Computed values

When the (100) MnVO₄ surface (Pmn2₁) (5.7 Å film) is calculated with WC, the largest spin moment on one atom is 3.732 μB.
When a neutral V_Ba center in PbFCl-type BaFBr (24-atom cell) is calculated with GGA-PBE, the largest spin moment on one atom is 0.000 μB.
We ran GGA-PBEsol on Hf2ZrMoO8 (Amm2) and found that its largest spin moment on one atom is 1.657 μB.
We ran GGA-PBE on NaCo5O3F5 (Cm) (remark: not the ground state) and found that its largest spin moment on one atom is 2.479 μB.
We ran GGA-PBE on the (001) surface of orthorhombic CoTe2 (Pnnm) (5.9 Å film) and found that its largest spin moment on one atom is 0.750 μB.
When FeNiCl₄ (C2/m) is calculated with LDA, the largest spin moment on one atom is 3.539 μB.
We ran GGA-PBEsol on B2 CoSi and found that its largest spin moment on one atom is 0.517 μB.
When Cd₃MnS₄ (I4̄2m) is calculated with GGA-PBE, the largest spin moment on one atom is 4.070 μB.
When the (001) trirutile CoTa₂O₆ surface (9.0 Å film) is calculated with r²SCAN, the largest spin moment on one atom is 2.656 μB.
We ran GGA-PBEsol on the (010) Fe₃CoPdNi surface (Amm2) (5.5 Å film) and found that its largest spin moment on one atom is 3.029 μB.
When a neutral V_Sn center in SnGeO₄ (Cmmm) (24-atom cell) is calculated with GGA-PBE, the largest spin moment on one atom is 0.470 μB.
When Ti₃VO₈ (C222) is calculated with LDA, the largest spin moment on one atom is 0.745 μB.
When TiTa₂NbO₈ (Imm2) is calculated with GGA-PBEsol (remark: doubtful), the largest spin moment on one atom is 0.220 μB.
We ran HSE03 on the (112̄0) MgMnMo₂N₄ surface (P3̄m1) (5.7 Å film) and found that its largest spin moment on one atom is 3.292 μB.
When a neutral As vacancy in Sr2TlAsI2 (P-6m2) (under +0.75% of biaxial strain in the (0001) plane (on the ordered crystal's own axes), 24-atom cell) is calculated with GGA-PBE, the largest spin moment on one atom is 0.013 μB.
We ran r²SCAN on the (001) Na₄IrO₄ surface (I4/m) (4.8 Å film) (remark: doubtful) and found that its largest spin moment on one atom is 1.730 μB.
When CrSiTe3 (R-3) is calculated with GGA-PBE, the largest spin moment on one atom is 2.900 μB. Experimentally, it has an ordered moment of 2.8 μB (rhombohedral van der Waals layered, single crystal, for Cr, 2 K, isothermal magnetization).
When TbAl₄ (Imma) is calculated with r²SCAN, the largest spin moment on one atom is 6.053 μB.
When HfTiV2O8 (P1) is calculated with SCAN, the largest spin moment on one atom is 1.048 μB.
When an atomically thin sheet of MnTiI₆ (R3) (2 layers) is calculated with rev-vdW-DF2, the largest spin moment on one atom is 4.203 μB.
We ran r²SCAN on a neutral Cd_Al center in ZnCdAl₄O₈ (F4̄3m) (28-atom cell) and found that its largest spin moment on one atom is 0.153 μB.
We ran GGA-PBEsol on a Mn_Ag center in KAgO (I4/mmm) (1 in 12) (remark: doubtful) and found that its largest spin moment on one atom is 3.121 μB.
When RhCuF8 (Imm2) is calculated with r²SCAN+rVV10, the largest spin moment on one atom is 0.892 μB.
When MnCrAl₂O₄Cl₄ (Fmm2) is calculated with r²SCAN+rVV10, the largest spin moment on one atom is 3.297 μB.
We ran LDA+U on an atomically thin sheet of H₂FeO₂ (P3̄m1) (5 layers) and found that its largest spin moment on one atom is 3.588 μB.
When a Fe_Ti center in rhombohedral BaTiO₃ (1 in 7) is calculated with GGA-PBEsol, the largest spin moment on one atom is 1.688 μB.
When VNbO4 (I41md) is calculated with HSE, the largest spin moment on one atom is 1.512 μB.
When a neutral V_Ge center (next to 3 Ge and 1 Si) in Ge₂Si (C2/m) (under +0.5% of biaxial strain in the (001) plane ({311} on the underlying cubic axes), 36-atom cell) is calculated with HSEsol, the largest spin moment on one atom is 0.161 μB.
We ran GGA-PBEsol on the (001) MnSe₂ surface (Pa3̄) (5.8 Å film) (remark: not the ground state) and found that its largest spin moment on one atom is 2.944 μB.
When Li₃FeF₆ (P3̄1m) is calculated with SCAN, the largest spin moment on one atom is 4.243 μB.
We ran LAK on Bi substituting for Se in Cd2HgSeTe2 (P3m1) (1 in 4) and found that its largest spin moment on one atom is 0.254 μB.
We ran GGA-PBE on Y substituting for Sr (site 1 of 2) in Ba2Sr2MoRuO8 (C2) (1 in 6) (remark: doubtful) and found that its largest spin moment on one atom is 0.316 μB.